According to TPSS, Ga3NPSb [P3m1] (at 4 GPa) has a DOS within ~0.2 eV of E_F of 0.186 states/eV per atom.

Experiment gives SrCl2 (Fm-3m) a band gap of 7.5 eV. According to GW (G0W0 from PBE), fluorite-type SrCl2 [Fm-3m] has a calculated energy gap of 7.64 eV.

According to DFT-PBEsol, W5MoN6 [P3m1] has an elastic tensor component C33 of 688.2 GPa, an elastic tensor component C44 of 52.84 GPa, a Poisson's ratio ν_H in the Hill approximation of 0.392, a longitudinal sound velocity v_l (polycrystalline) of 5.589 km s⁻¹, a speed of sound (shear waves, polycrystal) of 2.360 km s⁻¹ and a Debye temperature Θ_D from the average sound velocity of 351.6 K.

At the AM05 level, hexagonal delafossite YCuO2 ((0001)-plane biaxial strain: +0.5%) shows a calculated minimum direct energy gap of 2.709 eV.

Experimentally, Rb2TeCl6 (Fm-3m) has a formation enthalpy of -1231 kJ/mol (powder, 298 K, solution calorimetry in hydrochloric acid). At the r2SCAN+D3(BJ)-ATM level, Rb2TeCl6 [I4/m] (remark: doubtful: it includes the strain energy of another functional's geometry) shows an enthalpy of formation of -1.54 eV/atom.

At the r2SCAN+SOC level, Ba2Cd6BiSb [Amm2] (cell parameters taken from Ba2In6BiSb) shows a DOS within ~0.2 eV of E_F of 0.233 states/eV per atom.

According to DFT-PBEsol, NdRh2Pt3 [Cmmm] has a spin polarization P close to the Fermi level of 52.29 % and a largest local magnetic moment (spin contribution) of 2.917 μ_B.

At the PET-OMat-S (machine-learned potential) level, ordered In0.5Al2.5N2P [R3] shows an enthalpy of formation of -0.77 eV/atom.

At the PET-MAD-S 1.6 (machine-learned potential) level, TaNb2V2 [Cmcm] shows a bulk elastic modulus of 141 GPa.

According to DFT (LDA), CdTiN2 [R-3m] has a bulk elastic modulus of 223 GPa.

At the DFT-r2SCAN level, ordered In0.75Al0.25P0.625As0.375 [Cm] shows an enthalpy of formation of -0.45 eV/atom.

At the TM level, MgYNO [P4/mmm] shows a calculated energy gap of 1.14 eV.

According to vdW-DF3-opt1, Rb3K3TeS2Se3 [R3] has an enthalpy of formation of -0.98 eV/atom.

At the DFT-PBEsol level, Zr3Te [Pm-3m] (remark: doubtful: the cell is unstable against strain in DFT) shows an elastic tensor component C11 of 96.13 GPa, an elastic tensor component C12 of 120.5 GPa and an elastic tensor component C44 of 66.00 GPa.

According to DFT-r2SCAN, CsKAuAs [Ama2] (cell parameters taken from RbKAuAs) has a min. optical phonon freq. at Γ (imag. as negative) of 45.05 1/cm.

According to HLE16, Li2Ca2PAs [P-6m2] has a relative permittivity ε_r (electronic contribution, averaged over directions) of 7.604 and a long-wavelength index of refraction (isotropic average) of 2.757.